compound, symmetry, system, expt., functional, remark, result
cubic CaMnCr4Se8, F-43m, -0.5% uniaxial strain along [111], -, HISS, -, magnetic moment 1.21 μB per atom
cubic HfO2, Fm-3m, -, "HfO2 (monoclinic, P21/c): highest zone-centre phonon 774 cm⁻¹ (highest Raman-active mode, Raman spectroscopy)", LDA, without LO-TO splitting, maximum zone-center phonon frequency (no LO-TO splitting) 603 cm^-1
In7P6Sb, R3m, -, -, HSE06, -, volume per atom 26.9 Å^3/atom
CaGeO3 perovskite, Pnma, -0.5% uniaxial strain along [001], unstrained CaGeO3 (Pnma): volume 10.32 Å³/atom (diffraction), rigid-ion Morse (force field), -, volume per atom 10.4 Å^3/atom
orthorhombic V2Co3Ni, Cmmm, -, -, HSE06, -, theoretical band gap Eg 0.00 eV
orthorhombic Cs4Au4Se2TeS, Imm2, -, -, HSE06, without LO-TO splitting, maximum zone-center phonon frequency (no LO-TO splitting) 327 cm^-1
orthorhombic BaAg2SnS4, I222, "-3.6% uniaxial strain along [010], other dimensions held", -, r2SCAN, -, lowest optical phonon frequency at Γ (imaginary shown as negative) 48.97 cm^-1
hexagonal zinc telluride, P6422, -, ZnTe (F-43m): band gap 2.2 eV (approximate), HSE06, -, theoretical band gap Eg 1.28 eV
trigonal In3Al3NP5, P3m1, +1% uniaxial strain along [1-100], -, r²SCANh, doubtful, theoretical band gap Eg 0.27 eV
rhombohedral Rb3K3TeS2Se3, R3, -1.5% uniaxial strain along [1-100], -, HSE06, -, cell parameter a 9.109 Å; cell parameter along the c axis 18.59 Å; D_calc 2.959 g/cm³; average distance from each atom to its closest neighbor 2.866 Å; minimum first-shell distance around Rb 3.509 Å; first-shell Rb bond distance (max.) 4.504 Å
CdI2-type titanium(IV) telluride, -, -, "band gap 0 eV (metallic, no gap)", HISS, -, theoretical band gap Eg 0.00 eV
Mo2AlC MAX phase, P63/mmc, -, -, r2SCAN, -, E_form -0.21 eV/atom
In2TaNbO8, P2, +1.5% biaxial strain in the (010) plane, -, PBEsol+DMFT, -, theoretical band gap Eg 4.63 eV
triclinic MnCr2Te4, P-1, -, -, r2SCAN, -, transverse wave speed cT in a polycrystalline solid 2.067 km/s; Debye temperature (elastic) 232.2 K
NbSb4, C2/c, -, -, PBEsol, -, volume per atom 27.4 Å^3/atom
V2MoCr, Fm-3m, +1.5% uniaxial strain along [110], -, r²SCAN-L, -, "mean density of states in a window of roughly ±0.2 eV centred on EF 0.885 states/eV per atom; average vF 4.844 10⁵ m/s; strain-induced change in total energy 1.237 meV per atom; uniaxial stress (+ tensile, − compressive) 1.797 GPa"
monoclinic ZrSnSe2Te2, C2/m, -, -, optPBE-vdW, -, mean density of states in a window of roughly ±0.4 eV centred on EF 0.228 states/eV per atom
Ta2CoAl3, R-3m, +1% uniaxial strain along [11-20], -, LDA, -, "mean density of states in a window of roughly ±0.2 eV centred on EF 0.769 states/eV per atom; strain-induced change in total energy 1.218 meV per atom; uniaxial stress (+ tensile, − compressive) 2.782 GPa"
triclinic TlCdInI5Br, P1, -, -, PBEsol, -, electron effective mass 0.70 mₑ
CsRbMgSe2, I-4m2, -, -, vdW-DF3-opt2, -, E_form -0.90 eV/atom
tetragonal Rh2AgGe, P4/mmm, -, -, PBEsol, -, Debye temperature (elastic) 287.2 K
rhombohedral BaSrHf2O6, R3, +0.75% shear strain between [0001] and [11-20], -, PET-OMAD-S (machine-learned potential), -, strain-induced change in total energy 0.140 meV per atom; τ_shear 0.378 GPa
tetragonal Cs2BaCl4, I4/mmm, -, -, PET-OMat-S (machine-learned potential), without LO-TO splitting, maximum zone-center phonon frequency (no LO-TO splitting) 214 cm^-1
TaNb2, Fd-3m, -, -, PBEsol, -, bulk elastic modulus 194 GPa